| compound | symmetry | measured | method | remark | volume [Å³ per atom] |
|---|---|---|---|---|---|
| titanium tungsten cobalt germanide (Ti2WCo3Ge3) | #38 | - | MACE-MPA-0 (machine-learned potential) | - | 13.5 |
| intermetallic Sr3LaIn4 | #123 | - | SevenNet-0 (machine-learned potential) | - | 33.0 |
| hafnium chromium nitride (Hf2CrN3) | #71 | - | PBEsol | - | 10.6 |
| MnGeCl4 | #12 | - | r2SCAN+rVV10 | - | 23.9 |
| Mg4SnTe4Se | Cm | - | PBEsol | - | 33.3 |
| YHOSe | #11 | - | SevenNet-0 (machine-learned potential) | - | 16.9 |
| intermetallic Cu4Ag4Al | #8 | - | HSE12 | - | 14.9 |
| ordered Co3Si0.5Ge1.5 | #8 | - | PBEsol | - | 12.1 |
| RbCdBiBr5Cl | #1 | - | PET-OMAD-S (machine-learned potential) | - | 36.8 |
| MgCd3Zn2Te3Se3 | Cm | - | MACE-MPA-0 (machine-learned potential) | - | 30.6 |
| intermetallic TaTi3Mo2Pt2 | #107 | - | PBEsol | - | 15.6 |
| intermetallic CoNi4 | #87 | - | r2SCAN+rVV10 | - | 10.4 |
| scandium aluminum selenide (Sc2AlSe) | #166 | - | r²SCAN | - | 21.1 |
| pyrite-type ZnSe2 | Pa-3 | - | MACE-MPA-0 (machine-learned potential) | - | 21.9 |
| palladium fluoride (PdF4) | #64 | PdF4 (Fdd2): volume 12.57 Å³/atom (diffraction) | r2SCAN+D3(BJ)-ATM | - | 12.0 |
| ordered Ba2NBr0.25Cl0.25I0.5 | #10 | - | r²SCAN | - | 30.2 |
| Ag2HgSiSeTe3 | #8 | - | PBEsol | doubtful: it relaxed to a cell whose proportions differ from the given one's by over 8% | 29.0 |
| ordered Al0.5In1.5O3 | #8 | - | r²SCAN | - | 12.2 |
| Au2Ag | Pnma | - | EAM (force field) | - | 16.8 |
| LiCu3AgZn4 | Imm2 | - | HSE03 | - | 13.9 |
| intermetallic MnFe3Au8Zn4 | #221 | - | MACE-MPA-0 (machine-learned potential) | - | 15.9 |
| intermetallic YTiIr2Al | #119 | - | r2SCAN+SOC | - | 18.4 |
| calcium nickel silver germanide (CaNiAgGe) | #129 | - | r²SCAN | - | 19.7 |
| LiCaCoH6 | F-43m | - | MACE-MPA-0+D3(BJ) (machine-learned potential) | - | 8.2 |
| AlGeTe3 | #162 | - | rVV10 | - | 30.8 |
| Sr2Pb4I5Br7 | Pm | - | rVV10 | - | 38.9 |
| Na10AsPO8Te2 | #115 | - | r²SCAN | - | 19.4 |
| intermetallic BaPt3 | #166 | - | r²SCAN | - | 24.6 |
| Cs2Te3 | Immm | - | PET-MAD-S 1.6 (machine-learned potential) | - | 43.9 |
| Sr2Pd3Au3Ga2 | C2/m | - | r²SCAN | - | 20.6 |
| intermetallic Ca2LaZn3 | #123 | - | PBEsol | - | 24.1 |
| CdZnHg2Se3Te | Cm | - | PBEsol | - | 28.4 |